DFT results

According to AIREBO (force field), cubic diamond (carbon) (+2% biaxial strain in the (001) plane, other dimensions held) (remark: without LO-TO splitting) has a maximum zone-center phonon frequency (no LO-TO splitting) of 1577 cm⁻¹. In experiments on unstrained C (diamond, Fd-3m), the highest zone-centre phonon is 1332 cm⁻¹ (single crystal, Raman). At the EAM (force field) level, tetragonal Fe2Co3Ag3 in P4mm (remark: without LO-TO splitting) shows a maximum zone-center phonon frequency (no LO-TO splitting) of 264 cm⁻¹. According to r2SCAN meta-GGA, trigonal Mg2ZnO3 in P-3m1 (+2% biaxial strain in the (0001) plane) (remark: without LO-TO splitting) has a maximum zone-center phonon frequency (no LO-TO splitting) of 637 cm⁻¹. According to DFT-LDA, wurtzite boron nitride (+3% uniaxial strain along [0001], other dimensions held) (remark: without LO-TO splitting) has a maximum zone-center phonon frequency (no LO-TO splitting) of 1112 cm⁻¹. When unstrained BN (hexagonal, AA' stacking, P63/mmc) is measured, the highest zone-centre phonon is 1366 cm⁻¹ (Raman spectroscopy). According to PET-OMat-S (machine-learned potential), cubic Ru3Rh in Pm-3m (remark: without LO-TO splitting) has a maximum zone-center phonon frequency (no LO-TO splitting) of 169 cm⁻¹. According to PET-OMat-S (machine-learned potential), monoclinic Ir2Ni6TiSi3 in Pm (remark: without LO-TO splitting) has a maximum zone-center phonon frequency (no LO-TO splitting) of 406 cm⁻¹. According to DFT (PBEsol), CdZnO2 in R3m (at 4 GPa) (remark: without LO-TO splitting) has a maximum zone-center phonon frequency (no LO-TO splitting) of 567 cm⁻¹. According to PET-OMat-S+D3(BJ) (machine-learned potential), ScHS2 in Cmc21 (remark: without LO-TO splitting) has a maximum zone-center phonon frequency (no LO-TO splitting) of 2474 cm⁻¹.